Calculated properties

Calculations on MnP-type NiSi (-1% strain applied along the [010] axis) with GFN1-xTB (tight binding) (remark: doubtful: it relaxed to a cell whose proportions differ from the given one's by over 8%) yield an elastic strain energy of 0.137 meV atom⁻¹ and an axial stress under uniaxial loading (tensile positive) of -0.654 GPa. With MACE-MPA-0 (machine-learned potential), we obtain for Cu1 Ga1 O8 W2 [P2, monoclinic] (-1.5% isotropic strain within the (001) plane) an elastic strain energy of 3.432 meV atom⁻¹ and a ⟨σ∥⟩ (tension positive) of -3.242 GPa. Calculations on Al1 Ga2 N3 [I4̄m2, tetragonal] with HSE06@PBE yield a calculated smallest direct gap of 3.762 eV. Experiment gives Al1 Ga2 N3 (alloy, P63mc) a band gap of 4.09 eV (film, photoluminescence peak). With DFT (PBEsol), we obtain for a sheet of MnPTe3 (-1.5% biaxial strain in its plane) a net magnetic moment μ of 0.32 μB per atom. Calculations on MnFeCo2Ni4 [Pmm2] (+1% uniaxial strain along [100]) with DFT (PBEsol) yield a N(E) within ~0.2 eV of EF of 0.978 states/eV per atom, an electron spin polarization in an energy window around EF of -32.05 % and a largest atomic spin magnetic moment of 3.120 μ_B. Calculations on Al1 B1 P1 Sb1 [R3m, rhombohedral] (constrained to the GaBPSb lattice) with DFT (PBE) yield an average nearest-neighbour interatomic distance of 2.157 Å and an average Al-site bond length (3 nearest neighbors) of 2.354 Å. With vdW-DF-cx, we obtain for As1 B1 Ga1 N1 [P6̄m2, hexagonal] a hole effective mass (harmonic mean over directions) of 0.206 m0. Calculations on ordered Sn₀.₂₅Si₀.₇₅O₂ [C2/m, monoclinic] (ordered C2/m structure) with r2SCAN+D3(BJ) yield a calculated bandgap of 4.38 eV. With GFN1-xTB (tight binding), we obtain for ordered W₀.₅Mo₀.₅S₁.₇₅Te₀.₂₅ [P3m1, trigonal] a bulk modulus of 65 GPa. Calculations on ordered In₀.₂Ga₀.₄Al₀.₄As [Cm, monoclinic] with DFT (r2SCAN) yield a conduction-band effective mass of 0.07 m0. Calculations on Sn1 Te4 W1 [P2/m, monoclinic] with WC (remark: doubtful: it includes the strain energy of another functional's geometry) yield a ΔHf of 0.05 eV atom⁻¹. Calculations on Hf1 Li2 Mo1 O6 [R3, rhombohedral] (-1% strain applied along the [0001] axis) with DFT (PBE) yield a calculated smallest direct gap of 2.600 eV. With DFT (PBEsol), we obtain for Nb1 O8 Ta2 W1 [P1̄, triclinic] a ΔHf of -2.49 eV atom⁻¹. With DFT (PBE), we obtain for Al1 N1 Zr3 [Cmcm, orthorhombic] (-1.5% biaxial strain parallel to (001), zero out-of-plane strain) an average nearest-neighbour interatomic distance of 2.377 Å, a shortest N–neighbor distance in the first coordination shell of 2.241 Å and a d_max from N to its first coordination shell of 2.308 Å. Calculations on Co1 Ni3 [R3̄m, rhombohedral] with PET-OMat-S (machine-learned potential) yield an elastic stiffness coefficient c44 of 82.05 GPa, an isotropic Poisson ratio (VRH) of 0.289, a longitudinal sound velocity vl (polycrystalline) of 6.009 km/s, a polycrystalline transverse sound velocity of 3.275 km/s and a Debye characteristic temperature from elastic data of 492.4 K. With DFT (PBE), we obtain for F6 Hf1 Zn1 [Fm3̄m, cubic] (-3.6% biaxial strain parallel to (110), zero out-of-plane strain) (remark: doubtful) an elastic strain energy of 29.75 meV atom⁻¹. Calculations on BN [P-6m2] (+1.5% shear strain between [1-100] and [0001]) with rev-vdW-DF2 (remark: doubtful: differences from other cells or methods may come from unequal k-meshes, smearings or other settings; without LO-TO splitting) yield a highest optical phonon frequency at Γ of 1345 1/cm. As measured, unstrained BN (hexagonal, AA' stacking, P63/mmc) has a highest zone-centre phonon of 1367 cm⁻¹ (infrared spectroscopy). With DFT (PBEsol), we obtain for C2 Nb1 V1 [P4/mmm, tetragonal] an elastic stiffness coefficient c13 of 126.5 GPa, an elastic stiffness coefficient c33 of 709.3 GPa, an elastic stiffness coefficient c44 of 180.9 GPa, an isotropic Poisson ratio (VRH) of 0.222, a longitudinal sound velocity vl (polycrystalline) of 9.398 km/s and a polycrystalline transverse sound velocity of 5.616 km/s. With WC, we obtain for Be1 Cd1 Pb2 Ti1 [P4/nmm, tetragonal] an electron spin polarization in an energy window around EF of -15.45 % and a largest atomic spin magnetic moment of 0.419 μ_B. Calculations on Fe1 Ni9 Pt2 [P4/mmm, tetragonal] (-2% strain applied along the [001] axis) with DFT (PBE) yield a cell volume per atom of 11.8 Å³ per atom. With revTPSS, we obtain for La1 Lu2 O6 Y1 [Pm, monoclinic] (+1% strain applied along the [100] axis) a conduction-band effective mass of 0.52 m0. With PBE+D3(BJ), we obtain for 1T-HfSe₂ (-3% isotropic strain within the (0001) plane) an εzz (z normal to the (0001) plane) of 1.132 %. With DFT (PBEsol), we obtain for Ta5NbC2N4 [Cm] (+3% uniaxial strain along [001]) a N(E) within ~0.4 eV of EF of 0.237 states/eV per atom. With DFT (LDA), we obtain for Ni4 Ti3 [R3̄, rhombohedral] (shear strain of +3.38% between the [112̄0] and [11̄00] directions) a N(E) within ~0.4 eV of EF of 0.902 states/eV per atom.